{"formula": "(100) BiCsHg3 surface", "sg": "I4mm", "xc": "r²SCAN+rVV10", "work function [eV]": 3.3}
{"formula": "Co3Ge2Mn", "sg": "P-3m1", "xc": "phonons alone in PBEsol, with the spins held in order, at 300 K", "ρph(300 K) [μΩ cm]": 19.55}
{"formula": "ilmenite-type LiNbO3", "sg": "R-3", "xc": "r²SCAN+rVV10", "lattice thermal conductivity along the most conductive direction at room temperature (BTE, r2SCAN) [W m-1 K-1]": 3.97}
{"formula": "(001) stannite CdCu2GeTe4 surface", "xc": "r²SCAN", "IP [eV]": 4.8}
{"formula": "β-InSe", "xc": "r²SCAN+rVV10", "formation enthalpy [eV atom⁻¹]": -0.7, "experimental value": "InSe (R3m): formation enthalpy -118 kJ/mol (at 298 K)"}
{"formula": "GaTaO4", "sg": "C2/m", "xc": "DD-RSH-CAM with spin-orbit coupling", "calculated Eg [eV]": 7.3, "experimental value": "GaTaO4 (P2/c): band gap 4.61 eV (powder, diffuse reflectance)"}
{"formula": "Fe8Co2Si", "sg": "C2/m", "xc": "r²SCAN", "largest site-resolved magnetic moment [Bohr magnetons]": 2.81, "magnetisation μ0M [T]": 2.27, "unsigned degree of spin polarisation at EF [%]": 24, "energy change from FM to the most stable non-FM ordering [meV per magnetic atom]": 79}
{"formula": "GeO6Te2", "sg": "P21/c", "xc": "r²SCAN with the gap of HSE06, with independent particles", "Im(ñ) of the film at 532 nm": 0.00, "thin-film refractive index (n) at λ = 532 nm": 1.94}